{"formula": "spinel CuRh2S4", "sg": "Fd-3m", "xc": "DFT-LDA", "compressional wave velocity v_p [km/s]": 5.66, "transverse sound speed c_T [km/s]": 2.55, "Debye temp. [K]": 338}
{"formula": "orthorhombic In2Te3", "sg": "Imm2", "case": "using the r2SCAN-rVV10 relaxed structure", "xc": "G0W0 and the Wannier-Mott model, for the lowest exciton, which may be dark or indirect", "remark": "with the binding by the Wannier–Mott model", "calculated opt. band gap [eV]": 1.12, "experiment": "In2Te3 (sphalerite, high-temperature, F-43m): band gap = 1.0 eV (298 K, approximate)"}
{"formula": "cubic Cr", "sg": "Im-3m", "xc": "optB88-vdW", "spin magnetic moment of Cr [μ_B]": 0.95, "experiment": "ordered moment = 0.6 μB (for Cr, bulk)"}
{"formula": "blue bronze K3Mo10O30", "xc": "revPBE", "atomic volume [Å³ per atom]": 16.0, "experiment": "volume = 14.08 Å³/atom (diffraction)"}